[WC] Ba2Ca2Sb2O (I4/mmm): calculated band gap = 0.43 eV
[OFR2] cubic SrCaGe (F-43m): energy of formation = -0.61 eV per atom
[HSE06] cubic Ba2TiSnO6 (Fm-3m): energy of formation = -2.75 eV per atom
[OFR2] tetragonal GaTiO (P4/nmm): calculated band gap = 0.00 eV
[SevenNet-0 (machine-learned potential)] monoclinic SnZrSi2O7 (C2): volume = 13.2 Å³ per atom
[mTASK] trigonal ReNb2S2Se4 (P3m1): net moment = 0.33 μB per atom
[r2SCAN+D3(BJ)] 1T-stannic selenide, at a pressure of 4 GPa (remark: doubtful): lattice thermal conductivity along the c axis at 300 K = 3.319 W/(m K) [expt.: SnSe2 (P-3m1) at ambient pressure: thermal conductivity = 0.9 W/(m K) (single crystal, along c, 300 K, laser flash)]
[LDA] triclinic ordered MoOI0.5Br1.5 (P1) (remark: doubtful: this method may have relaxed the cell to another structure than the given one): density of states within about 0.2 eV of the Fermi level = 0.356 states/eV per atom, largest spin moment on one atom = 0.000 μB
[evGW0@PBEsol] monoclinic CaMg3Se4 (Cm), at a pressure of 3 GPa: calculated smallest direct gap = 3.283 eV
[r2SCAN+rVV10] Sn4S3O3 (Cm) (remark: doubtful: the cell and its end members may not have kept one structure): energy of mixing from Sn2O3 and Sn2S3 in the C2/m structure = 89.13 meV/atom
[r²SCAN] Na2InGaTe4 (I-42m): volume = 36.2 Å³ per atom
[LDA] trigonal La3In2Ga (P-3m1): density of states within about 0.2 eV of the Fermi level = 0.604 states/eV per atom